| Formula | Symmetry | Case | expt. | Method | Remark | Result |
|---|---|---|---|---|---|---|
| Pd₂Te | P6₃/mmc | - | - | optPBE-vdW | - | cell volume per atom 20 Å³ per atom |
| Be₄CoAl | F-43m | - | - | r2SCAN | - | formation enthalpy -0.3 eV/atom |
| ordered Mg₂Zn₀.₅Hg₀.₅As₂ | P3m1 | m/n superlattice, m = 1, n = 1 | - | r²SCAN+D3(BJ) | - | formation enthalpy -0.5 eV/atom |
| BaCoRhAsP | C222 | m/n superlattice, m = 2, n = 2 | - | PET-OMat-S (machine-learned potential) | - | cell volume per atom 20 Å³ per atom |
| AlB2-type chromium diboride | P6/mmm | - | volume = 7.82 Å³/atom (diffraction) | BEEF-vdW | doubtful | cell volume per atom 8 Å³ per atom |
| Hf₄ZnSn | P4/nmm | m/n superlattice, m = 2, n = 2 | - | vdW-DF3-opt1 | - | density of states within about 0.4 eV of the Fermi energy 0.690 states/eV per atom |
| CoPdSi₂ | P2₁/m | m/n superlattice, m = 1, n = 1 | - | r2SCAN | - | mass density 7.022 g/cc; average nearest-neighbour interatomic distance 2.307 Å; unit-cell edge length a 5.317 Å; lattice parameter b 3.333 Å; unit cell dimension c 5.912 Å; lattice angle β of the conventional cell 90.82 deg |
| Li₂GeSe₃ | Cc | - | - | PET-OMAD-S (machine-learned potential) | - | formation enthalpy -0.8 eV/atom |